At the r2SCAN+rVV10 shifted to the HSE06 gap level, Mg3HgSe4 (Pmn2_1, #31) shows a refractive index at long wavelengths of 2.28, an electronic permittivity of 5.21, a refractive index at 589 nm of 2.45, a birefringence at long wavelengths of 0.020, a birefringence at 589 nm of 0.036 and an onset of direct absorption at 1 per μm of 2.61 eV. According to r2SCAN+rVV10, C16H20NiO10 (P-1, #2) has an elastic constant (C45) of -1.9 GPa, an elastic constant (C46) of -0.8 GPa and an elastic constant (C56) of -1.8 GPa. According to DFT (r2SCAN), CaRh2GaSn (P4/nmm, #129) has an interband ε2 (0.5 eV) of 75, an interband ε2 (0.75 eV) of 51, an interband ε2 (1 eV) of 33, an interband ε2 (1.25 eV) of 27, an interband ε2 (1.5 eV) of 23 and an interband ε2 (2 eV) of 17. According to DFT (r2SCAN), CePtSnH2 (P6_3/mmc, #194) has a nearest neighbours (Pt–H) of 1.70 Å, a nearest neighbours (Sn–H) of 2.55 Å and a nearest neighbours (Ce–H) of 2.69 Å. According to DFT (r2SCAN), CaLa2Co2 (Cmmm, #65) has an electrons per atom (filled shells, La 5d) of 2.4, a band centre from the Fermi level (filled shells, La 5d) of -1.58 eV, an electrons per atom (filled shells, La 4f) of 0.2, a band centre from the Fermi level (filled shells, La 4f) of -1.33 eV, an electrons per atom (filled shells, Co 3d) of 7.8 and a band centre from the Fermi level (filled shells, Co 3d) of -2.14 eV. At the r2SCAN+rVV10 level, Sr8P5F (I-4, #82) shows a gap slope with pressure of 13.4 meV/GPa, a calculated gap slope with log volume of -0.55 eV, a calculated least direct gap slope with log volume of -0.55 eV and a hydrostatic bulk modulus of 40.7 GPa. At the r2SCAN+U level, PuVF6 (P-1, #2) shows a magnetisation of 0.74 T. At the r2SCAN+U level, CoSn(BO3)2 (R-3, #148) shows a magnetisation of 0.36 T. In experiments on CoSn(BO3)2 (R-3), the saturation moment per atom is 0.213 μB (powder, in a saturating field, 1.8 K, saturation magnetization in fields up to 14 T). At the DFT (r2SCAN) level, TaPd2Pt4 (C2/m) shows a nearest neighbours (Pd–Pd) of 2.73 Å, a nearest neighbours (Pd–Pt) of 2.75 Å and a nearest neighbours (Ta–Pt) of 2.75 Å. According to DFT (r2SCAN), Mg5Au4Ga4 (I4/m, #87) has a resistivity times mean free path along worst axis of 15.7 ×10⁻¹⁶ Ω m². At the DFT (r2SCAN) level, Mg2SbO2(AsO4) (Cmcm) shows a mean Bader basin volume (Mg) of 5.0 Å³, a mean Bader basin volume (Sb) of 20.0 Å³, a mean Bader basin volume (As) of 7.3 Å³ and a mean Bader basin volume (O) of 15.4 Å³. According to DFT (r2SCAN), SmNi2B2 (C2/c) has a plasma frequency of 3.35 eV, a rms Fermi velocity of 3.47 ×10⁵ m/s, a resistivity times mean free path of 16.1 ×10⁻¹⁶ Ω m², a lowest plasma frequency of 2.69 eV, a highest plasma frequency of 3.70 eV and a resistivity times mean free path along best axis of 13.6 ×10⁻¹⁶ Ω m².